Calculated properties

At the DFT (PBE) level, AlBP₂ in P3m1 (remark: without LO-TO splitting) shows a highest-frequency Γ mode without LO–TO splitting of 685 cm^-1. According to PET-OMAD-S (machine-learned potential), AuCu3-type In₃Sc (remark: without LO-TO splitting) has a highest-frequency Γ mode without LO–TO splitting of 185 cm^-1. At the DFT (PBEsol) level, TiSi2C3 in I-4m2 (+1% biaxial strain in the (001) plane) (remark: without LO-TO splitting) shows a highest-frequency Γ mode without LO–TO splitting of 809 cm^-1. At the DFT (PBEsol) level, SnHfC₂ in P-4m2 (remark: without LO-TO splitting) shows a highest-frequency Γ mode without LO–TO splitting of 669 cm^-1. At the r2SCAN meta-GGA level, TaSiC₂ in P3m1 (remark: without LO-TO splitting) shows a highest-frequency Γ mode without LO–TO splitting of 741 cm^-1. According to DFT (PBEsol), SnCoNb in F-43m (remark: without LO-TO splitting) has a highest-frequency Γ mode without LO–TO splitting of 259 cm^-1. According to RPBE, carbon in Fd-3m (-0.8% axial strain in the [001] direction) (remark: without LO-TO splitting) has a highest-frequency Γ mode without LO–TO splitting of 1292 cm^-1. Experimentally, unstrained C (diamond, Fd-3m) has a highest zone-centre phonon of 1332 cm⁻¹ (single crystal, Raman). At the DFT (PBEsol) level, NbHfN₂ in P-6m2 (remark: without LO-TO splitting) shows a highest-frequency Γ mode without LO–TO splitting of 649 cm^-1. According to DFT (PBEsol), Pb₃La in Pm-3m (at a pressure of 4 GPa) (remark: without LO-TO splitting) has a highest-frequency Γ mode without LO–TO splitting of 134 cm^-1. According to PET-MAD-S 1.6 (machine-learned potential), magnesium metasilicate in R-3c (remark: without LO-TO splitting) has a highest-frequency Γ mode without LO–TO splitting of 1078 cm^-1. Experimentally, MgSiO3 (R-3) has a highest zone-centre phonon of 802 cm⁻¹ (powder, 293 K, Raman spectroscopy). According to DFT (PBEsol), KLiS in P4/nmm (remark: without LO-TO splitting) has a highest-frequency Γ mode without LO–TO splitting of 410 cm^-1. According to DFT (PBE), MgCu2-type Al₂Sr in Fd-3m (remark: without LO-TO splitting) has a highest-frequency Γ mode without LO–TO splitting of 282 cm^-1.